{"compound": "ZnCN₂ (zinc cyanamide)", "space_group": "R3̄m", "lab value": "ZnCN2 (I-42d): band gap = 4.32 eV (indirect gap)", "method": "HSE06", "calculated band gap [eV]": 3.37}
{"compound": "CaLa2Hg3", "space_group": "P4/mmm", "method": "HSEsol", "calculated band gap [eV]": 0.00}
{"compound": "MgScBa", "space_group": "Imma", "method": "AM05", "calculated band gap [eV]": 0.00}
{"compound": "Bi₂ScSbS₆", "space_group": "P1", "method": "GW (G0W0@HSE06)", "calculated band gap [eV]": 2.80}
{"compound": "Ra3Sr3S2O4", "space_group": "P-1", "method": "HSE06", "calculated band gap [eV]": 3.28}
{"compound": "Ga₇P₅Sb₂", "space_group": "R3m", "method": "r2SCAN+SOC", "calculated band gap [eV]": 0.00}
{"compound": "Zn₂BeMgO₄", "space_group": "P3m1", "method": "HSE06", "calculated band gap [eV]": 3.60}
{"compound": "Sr₂BaI₆", "space_group": "R3̄m", "method": "HSE06", "calculated band gap [eV]": 4.35}
{"compound": "GaCa₂AgTe₄", "space_group": "I4̄2m", "method": "HSE06", "calculated band gap [eV]": 2.09}
{"compound": "PtAsS", "space_group": "Pmn2₁", "method": "HSE06", "calculated band gap [eV]": 0.00}
{"compound": "rhombohedral bismuth(III) telluride", "system": "ε_[112̄0] = +3%, uniaxial", "lab value": "unstrained Bi2Te3 (R-3m): band gap = 0.15 eV (0 K)", "method": "rev-vdW-DF2", "calculated band gap [eV]": 0.18}
{"compound": "HfSr₂O₄", "space_group": "Pbam", "method": "HSE06", "calculated band gap [eV]": 5.03}
{"compound": "Co₂MnMg", "space_group": "P4/mmm", "system": "(001) plane strained biaxially by -1.5%", "method": "HSE03", "remark": "doubtful: it relaxed to a cell whose proportions differ from the given one's by over 8%", "calculated band gap [eV]": 0.00}
{"compound": "CsRbI₂O₆", "space_group": "Pm", "method": "LDA", "calculated band gap [eV]": 3.04}
{"compound": "Cu₂SiS₃", "space_group": "Cmc2₁", "system": "biaxially strained by +2.25% in the (010) plane, cell otherwise fixed", "lab value": "unstrained Cu2SiS3 (phase not stated): band gap = 2.56 eV", "method": "HSE06", "calculated band gap [eV]": 2.34}
{"compound": "MoW₃S₄O₄", "space_group": "Pm", "system": "ε_[100] = -3%, uniaxial", "method": "optB88-vdW", "calculated band gap [eV]": 0.87}
{"compound": "VHfF₆", "space_group": "Fm3̄m", "method": "SCAN+rVV10", "calculated band gap [eV]": 2.21}
{"compound": "KRb₂CsH₄", "space_group": "Cmmm", "method": "HSE06", "calculated band gap [eV]": 3.56}
{"compound": "Cd2ZrO4", "space_group": "Pbam", "method": "HSE06", "calculated band gap [eV]": 3.02}
{"compound": "Ga₂Te₅ (digallium pentatelluride)", "space_group": "I4/m", "system": "(001) plane strained biaxially by -2.4%", "lab value": "Ga2Te5 (I4/m): smallest direct gap = 1.36 eV (film, optical absorption corrected for scattering)", "method": "PBEsol", "calculated band gap [eV]": 0.51}
{"compound": "MnCd₂S₃", "space_group": "P6₃mc", "method": "vdW-DF-cx", "remark": "not the ground state", "calculated band gap [eV]": 0.62}
{"compound": "Y2CBr2", "space_group": "R-3m", "method": "BEEF-vdW", "calculated band gap [eV]": 0.96}
{"compound": "Zn₅CdSSe₅", "space_group": "Pm", "method": "HSE06", "calculated band gap [eV]": 2.28}
{"compound": "PtRu", "space_group": "P4/mmm", "method": "HISS", "calculated band gap [eV]": 0.00}